PET-MAD-S 1.6 (machine-learned potential) predicts that GaAl5Sb6 (Cm) has a cell volume per atom of 29 Å³/atom.
GFN1-xTB (tight binding) gives ordered Ga0.5Al0.5As (P3m1) a cell volume per atom of 23 Å³/atom.
DFT-PBEsol predicts that ThO2 (Fm-3m) (ε_biax = +2% in the (001) plane) has a cell volume per atom of 15 Å³/atom. As measured, unstrained ThO2 (Fm-3m) has a volume of 14.57 Å³/atom (diffraction).
MACE-MPA-0 (machine-learned potential) gives ordered AlAs0.5Sb0.5 (R3m) (ε_biax = +0.75% in the (0001) plane) a cell volume per atom of 27 Å³/atom.
SevenNet-l3i5 (machine-learned potential) predicts that TaVN2 (Pmm2) has a cell volume per atom of 10 Å³/atom.
SevenNet-0 (machine-learned potential) gives GaBiO4 (P3121) a cell volume per atom of 16 Å³/atom.
MACE-MPA-0 (machine-learned potential) predicts that AlB2-type WB2 (P6/mmm) has a cell volume per atom of 9 Å³/atom. Experimentally, it has a volume of 8.03 Å³/atom (diffraction).
MACE-MPA-0 (machine-learned potential) gives GeSc2Te4 (I-4m2) (pressurized to 3 GPa) a cell volume per atom of 28 Å³/atom.
DFT-PBEsol gives cuprite Cu2O (+1.5% [110] uniaxial strain) a cell volume per atom of 13 Å³/atom. Measurements on unstrained Cu2O (Pn-3m) find a volume of 12.96 Å³/atom (diffraction).
DFT-PBE gives Cd2F3Cl (R3m) (pressurized to 2 GPa) a cell volume per atom of 16 Å³/atom.
PET-MAD-S 1.6 (machine-learned potential) predicts that B2 MgSc (-1.6% [110] uniaxial strain) has a cell volume per atom of 23 Å³/atom.
EAM (force field) predicts that FeCoPtNi (Pm) (-1.5% uniaxial strain along [100]) has a cell volume per atom of 12 Å³/atom.
DFT-PBEsol gives Zn3SeTe2 (P3m1) (ε_biax = +2% in the (0001) plane) a cell volume per atom of 27 Å³/atom.
GFN1-xTB (tight binding) predicts that GaAl3As3Sb (Ima2) has a cell volume per atom of 23 Å³/atom.
SevenNet-0 (machine-learned potential) predicts that Cs2RbTaO8 (I-42m) (+3% biaxial strain in the (001) plane) has a cell volume per atom of 20 Å³/atom.
DFT (LDA) gives ZrTiS4 (P-4m2) a cell volume per atom of 18 Å³/atom.
PET-OMAD-S+D3(BJ) (machine-learned potential) predicts that ScTaO4 (P-4m2) (pressurized to 7.5 GPa) has a cell volume per atom of 10 Å³/atom.
PET-OMAD-S (machine-learned potential) gives TiMoSeS (P3m1) (+0.75% uniaxial strain along [11-20]) a cell volume per atom of 15 Å³/atom.
MACE-MPA-0 (machine-learned potential) gives NdAuCd (P63/mmc) a cell volume per atom of 25 Å³/atom.
DFT-PBEsol gives Cs2InBiF6 (Fm-3m) a cell volume per atom of 22 Å³/atom.
DFT (LDA) predicts that SnTe2 (Fd-3m) (-3% biaxial strain in the (001) plane) has a cell volume per atom of 29 Å³/atom.
MACE-MPA-0 (machine-learned potential) gives CrMnB8 (C2/m) (ε_biax = +1.5% in the (001) plane) a cell volume per atom of 8 Å³/atom.
DFT-PBEsol gives Cs2CuAsBr6 (Fm-3m) a cell volume per atom of 30 Å³/atom.
PET-OMat-S (machine-learned potential) predicts that Al2PAs (P3m1) (at 1.5 GPa) has a cell volume per atom of 22 Å³/atom.